DFT results

Calculations on Rb3Ta2AsS11 [Cc] with r²SCAN+D3 yield a volume per atom of 26 Å³/atom. Experiment gives Rb3Ta2AsS11 (Cc) a volume of 25.67 Å³/atom (100 K, diffraction).

Calculations on 1T-vanadium(IV) selenide with BLYP (remark: it relaxed far from the starting structure) yield a volume per atom of 44 Å³/atom.